| Compound | Symmetry | System | Functional | Atomic volume [A^3/atom] | expt. |
|---|---|---|---|---|---|
| ordered AuCd0.5Zn0.5 | P4/mmm, #123 | input structure: Cmmm, No. 65 | MS1 | 16.9 | - |
| As2O6PdSr | R3m, #160 | - | DFT-PBEsol | 16.5 | - |
| Ru-Co-Ni-Al compound RuCo2NiAl4 | P4/mmm, #123 | - | SevenNet-0 (machine-learned potential) | 12.3 | - |
| AsCu2GaSe4 | I-4, #82 | - | PET-OMat-S+D3(BJ) (machine-learned potential) | 22.9 | - |
| Cd3STe4Zn2 | Cm, #8 | under 2 GPa pressure | DFT-r2SCAN | 29.1 | - |
| Cr-Mn-Pd compound CrMn2Pd | Fm-3m, #225 | - | DFT-r2SCAN | 15.6 | - |
| SSb2SeTe | C2/m, #12 | - | rev-vdW-DF2 | 28.2 | - |
| Ta-Mn-Al compound Ta2Mn3Al | P4/mmm, #123 | -1.2% isotropic strain within the (110) plane | optB86b-vdW | 13.4 | - |
| AgLi2IrH6 (silver lithium iridium hydride) | P-3m1, #164 | +0.5% isotropic strain within the (0001) plane | vdW-DF2 | 11.8 | - |
| Sc4Ir2Zn | R-3m | - | N12 | 18.5 | - |
| 1T-PtS2 | P-3m1, #164 | +2% isotropic strain within the (10-10) plane | r²SCAN+D3(BJ) | 19.1 | unstrained PtS2 (P-3m1): volume 18.26 Å³/atom (diffraction) |
| YGe2 (yttrium germanide) | I4_1/amd, #141 | -2% isotropic strain within the (001) plane | DFT-PBEsol | 20.5 | - |
| K2O (potassium oxide) | P4_2/mnm, #136 | - | DFT-r2SCAN | 25.7 | K2O (Fm-3m): volume 22.22 Å³/atom (diffraction) |
| ScNaSnS4 (scandium sodium tin sulfide) | Imma, #74 | - | HISS | 23.1 | - |
| titanite-type CaO5Si2 | - | - | rigid-ion Morse (force field) | 10.5 | volume 10.00 Å³/atom (diffraction) |
| AsB2P | Cm, #8 | - | DFT-PBEsol | 12.6 | - |